With DFT-PBEsol, we obtain for magnesite (MgCO3) [R-3c] (+1% biaxial strain parallel to (0001)) a mean atomic volume of 9.4 Å³/atom. In experiments on unstrained MgCO3 (R-3c), the volume is 9.32 Å³/atom (diffraction). With rigid-ion Morse (force field), we obtain for ordered Mg0.5Zn0.5O [P3m1] a mean atomic volume of 11.8 Å³/atom. With DFT-PBEsol, we obtain for ordered Zn0.5Cd0.5Te [P-4m2] a mean atomic volume of 31.0 Å³/atom. Calculations on ferroelectric LiNbO3 (pressure: 8 GPa) with PET-OMAD-S (machine-learned potential) yield a mean atomic volume of 9.9 Å³/atom. As measured, LiNbO3 (R3c) at ambient pressure has a volume of 10.55 Å³/atom (diffraction). With DFT-PBE, we obtain for rock-salt NbC [Fm-3m] a mean atomic volume of 11.4 Å³/atom. Experiment gives NbC (Fm-3m) a volume of 11.16 Å³/atom (diffraction). With DFT (LDA), we obtain for YZn5 [P6/mmm] a mean atomic volume of 15.5 Å³/atom. In experiments on it, the volume is 17.00 Å³/atom (diffraction). Calculations on alpha-GeTe [R3m] with DFT-r2SCAN yield a mean atomic volume of 27.9 Å³/atom. Experimentally, GeTe (Fm-3m) has a volume of 27.16 Å³/atom (diffraction). Calculations on TaNb2CN2 [P-6m2] with DFT-PBEsol yield a mean atomic volume of 10.8 Å³/atom. Calculations on fluorite-type PtIn2 with DFT-PBE yield a mean atomic volume of 22.5 Å³/atom. Experiment gives it a volume of 21.48 Å³/atom (diffraction). With PW91, we obtain for rock-salt ScS [Fm-3m] (pressure: 8 GPa) a mean atomic volume of 16.5 Å³/atom. When ScS (Fm-3m) at ambient pressure is measured, the volume is 17.23 Å³/atom (diffraction). With PET-OMat-S+D3(BJ) (machine-learned potential), we obtain for AgZnPS4 [I-4] a mean atomic volume of 21.5 Å³/atom. Experimentally, AgZnPS4 (Pna21) has a volume of 20.59 Å³/atom (diffraction). With PET-MAD-S 1.6 (machine-learned potential), we obtain for ScGe [Cmcm] a mean atomic volume of 19.1 Å³/atom. Calculations on In2GaN3 [P-3m1] with GFN1-xTB (tight binding) yield a mean atomic volume of 13.1 Å³/atom. Calculations on rock-salt NaBr [Fm-3m] (-1% biaxial strain in the (110) plane) with DFT (LDA) yield a mean atomic volume of 24.3 Å³/atom. Measurements on unstrained NaBr (Fm-3m) find a volume of 26.65 Å³/atom (305 K, diffraction). Calculations on B2 YCu with TPSS yield a mean atomic volume of 20.5 Å³/atom. With SevenNet-0 (machine-learned potential), we obtain for V2C [P-3m1] a mean atomic volume of 11.0 Å³/atom. In experiments on V2C (Pbcn), the volume is 10.99 Å³/atom (diffraction). Calculations on D022 NbAl3 [I4/mmm] with DFT-PBE yield a mean atomic volume of 16.0 Å³/atom. Calculations on ordered In0.5Al0.5N [R3m] with PET-OMAD-S (machine-learned potential) yield a mean atomic volume of 12.9 Å³/atom. With DFT (LDA), we obtain for CuRu3 [P-6m2] a mean atomic volume of 12.8 Å³/atom. Calculations on AlBAs2 [R3m] with DFT-PBEsol yield a mean atomic volume of 18.2 Å³/atom. Calculations on Heusler HfPd2Al [Fm-3m] (pressure: 16 GPa) with PET-OMAD-S (machine-learned potential) yield a mean atomic volume of 14.7 Å³/atom. Calculations on B2 LiHg with DFT-PBEsol yield a mean atomic volume of 17.3 Å³/atom. As measured, LiHg (Pm-3m) has a volume of 17.76 Å³/atom (diffraction). With PBE+D3, we obtain for GaAl2N3 [P3m1] a mean atomic volume of 10.9 Å³/atom. Calculations on ordered Ga0.5Al0.5N [P3m1] (-1% biaxial strain parallel to (11-20)) with DFT-PBEsol yield a mean atomic volume of 10.8 Å³/atom. Calculations on NbRu2 [I4/mmm] with DFT-PBE yield a mean atomic volume of 15.4 Å³/atom. Calculations on δ-WC with DFT-PBE yield a mean atomic volume of 10.6 Å³/atom. Experimentally, it has a volume of 10.38 Å³/atom (diffraction). Calculations on Pb2Si [Fm-3m] with PET-OMAD-S (machine-learned potential) yield a mean atomic volume of 28.4 Å³/atom. With DFT-PBEsol, we obtain for InGaBP3 [Imm2] a mean atomic volume of 18.4 Å³/atom. With MACE-MPA-0 (machine-learned potential), we obtain for TiTa2VC4 [P4/mmm] a mean atomic volume of 10.4 Å³/atom. With DFT-r2SCAN, we obtain for cubic Mg2Sn a mean atomic volume of 25.8 Å³/atom. Experimentally, it has a volume of 25.73 Å³/atom (diffraction). With PET-OMAD-S (machine-learned potential), we obtain for LiCoTe2 [R-3m] a mean atomic volume of 20.5 Å³/atom. Calculations on TiWMoAl [F-43m] with EAM (force field) yield a mean atomic volume of 17.0 Å³/atom.